DFT results

We ran DFT-PBE on Co3Sn2S2 in R-3m and found that its maximum local spin moment is 0.361 Bohr magnetons. As measured, Co3Sn2S2 (R-3m) has an ordered moment of 0.32 μB (rhombohedral shandite-type, kagome Co layers, single crystal, for Co, 2 K, bulk magnetization).
We ran DFT-r2SCAN on ordered Sc0.5Al0.5N(110) in P4/mmm, no. 123 (film thickness 17.2 Å) and found that its ionization potential is 3.7 eV.
When the (100) surface of MgSc2Ga2 in P4/mbm (3.6 Å film) is calculated with r2SCAN+rVV10 (remark: doubtful: it includes the strain energy of another functional's geometry), the surface energy σ is 1.6 J/m^2.
We ran r2SCAN+rVV10 on the neutral point defect Si_Ir in Ir2YSi2 in I4/mmm, no. 139 (supercell size: 25 atoms, reference: pure elements) and found that its E_f is 2.7 eV.
We ran DFT-PBE on the point defect Pb_In in a sheet of InSe (sublattice concentration 1/18) and found that its unit cell dimension a is 4.095 Å, its vertical height h between the lowest and highest atoms is 5.528 Å, its mean distance between the dopant and its 4 nearest neighbours is 2.896 Å and its relative change in area per atom is 1.190 %.
When the neutral point defect V_N (next to 3 Al, 2 In and 1 Sc) in Al2InScN4 in P2/m, no. 10 (supercell size: 32 atoms, reference: pure elements) is calculated with DFT-PBE (remark: doubtful: it includes the strain energy of another functional's geometry), the E_f is 3.1 eV.
When the neutral point defect Mg_i in Sn4RuMg in I4/mcm, no. 140 (24-atom supercell) is calculated with DFT-PBE (remark: doubtful), the density of states N(E) averaged over approximately E_F ± 0.4 eV is 0.374 states/eV per atom.
When Fe2SrAs2(101) in I4/mmm, no. 139 (film thickness 11.3 Å) is calculated with DFT-r2SCAN (remark: doubtful), the work function Φ is 4.4 eV.
We ran DFT (LDA) on P substituting for S in alpha-SnS in Pnma (under +2.4% of biaxial strain in the (100) plane, 1 in 16) (remark: doubtful: it includes the strain energy of another functional's geometry) and found that its substitutional energy is 1.7 eV.
When Al4CuPt(100) in I422, no. 97 (film thickness 6.0 Å) is calculated with DFT (LDA), the surface energy σ is 1.6 J/m^2.
When a 2D sheet of GaIn3Al2Te2Se4 is calculated with DFT-PBEsol, the effective mass of electrons is 0.20 m_e.
When Ge3C(11-20) in P3m1, no. 156 (film thickness 7.2 Å) is calculated with DFT-PBE (remark: doubtful: it includes the strain energy of another functional's geometry), the surface energy σ is 0.4 J/m^2.
We ran PBE+D3(BJ) on the point defect Cl_S (next to 3 In) in Ga3InSe2S2 in P3m1, no. 156 (sublattice concentration 1/8) (remark: doubtful: the moment doesn't fit the electron count, so bands are partly filled on this k-mesh) and found that its cell spin magnetic moment is 0.670 Bohr magnetons and its maximum local spin moment is 0.044 Bohr magnetons.
When the point defect Sb_Pt (site 1 of 3) in a sheet of ordered PtS0.25Se1.75 (sublattice concentration 1/8) is calculated with DFT-HSE06 (remark: doubtful), the cell spin magnetic moment is 1 Bohr magnetons.
We ran DFT-PBEsol on the point defect Sn_P in TiKPBr2 in P-6m2, no. 187 (sublattice concentration 1/7) and found that its substitutional energy is 0.6 eV.
We ran DFT-r2SCAN on FeB-type TiSi(001) in Pnma, no. 62 (film thickness 7.4 Å) and found that its surface energy σ is 2.6 J/m^2.
When Al4P3N in P-43m is calculated with DFT-PBE, the directionally averaged hole effective mass (harmonic mean) is 0.408 m_e, the Voigt–Reuss–Hill shear modulus is 55.78 GPa, the Young's modulus E in the Hill approximation is 140.1 GPa, the maximum phonon frequency at Γ (simulation cell) is 491.8 cm⁻¹, the ΔE_mix vs. F-43m AlN and F-43m AlP is 181.3 meV atom⁻¹ and the Voigt-Reuss-Hill Poisson ratio ν_VRH is 0.256.
We ran rev-vdW-DF2 on WS3 in P4/ncc and found that its E_form is -0.4 eV/atom.
When the (010) surface of NiAg2Cu2Al5 in Cm (6.1 Å film) is calculated with DFT-PBEsol (remark: doubtful), the density of states N(E) averaged over approximately E_F ± 0.2 eV is 0.407 states/eV per atom.
We ran DFT-PBE on substitutional vanadium on the Te site in LiCsTeO4 in I-4, no. 82 (sublattice concentration 1/4) (remark: doubtful) and found that its substitutional energy is -4.0 eV.
We ran HSE03 on a (100)-cut slab of ZrO2 (around 9 angstroms thick, outermost zirconium swapped out for hafnium) and found that its calculated VBM–CBM gap is 4.2 eV.
When ferroelectric NbLiO3(11-20) (film thickness 7.6 Å) is calculated with DFT (LDA), the surface energy σ is 1.5 J/m^2.
We ran vdW-DF-cx on rock-salt NaCl in Fm-3m, no. 225 and found that its volume per atom is 23 Å^3/atom. In the lab, it shows a volume of 22.42 Å³/atom (295 K, diffraction).
We ran PET-OMat-S (machine-learned potential) on Pb2SSe in P3m1 and found that its E_form is -0.5 eV/atom.